DFT results

We ran PBEsol on monoclinic ordered In0.375Ga0.25Al0.375P (Cm, No. 8) (+0.75% biaxial strain in the (001) plane) and found that its volume per atom is 22.3 Å^3/atom.
When tetragonal Al2CoCu (P4/mmm, No. 123) is calculated with MACE-MPA-0 (machine-learned potential), the volume per atom is 12.3 Å^3/atom.
When MgGeO3 (C2/m) is calculated with SevenNet-l3i5+D3(BJ) (machine-learned potential), the volume per atom is 10.3 Å^3/atom. Experiment gives MgGeO3 (C2/c) a volume of 10.88 Å³/atom (293 K, diffraction).
When tetragonal Co2FeMn (P4mm, No. 99) is calculated with WC (remark: doubtful), the volume per atom is 10.5 Å^3/atom.
We ran LDA on Sr2HfSnO6 (C2/m) and found that its volume per atom is 13.0 Å^3/atom.
We ran SevenNet-l3i5 (machine-learned potential) on cubic AgRu2Ti (Fm-3m, No. 225) and found that its volume per atom is 15.4 Å^3/atom.
We ran PET-OMat-S (machine-learned potential) on trigonal FeMo2 (P-3m1, No. 164) (P-3m1 order with 42% unlike pairs) and found that its volume per atom is 14.4 Å^3/atom.
When TaSiC2 (P63mc) is calculated with SevenNet-0 (machine-learned potential), the volume per atom is 12.2 Å^3/atom.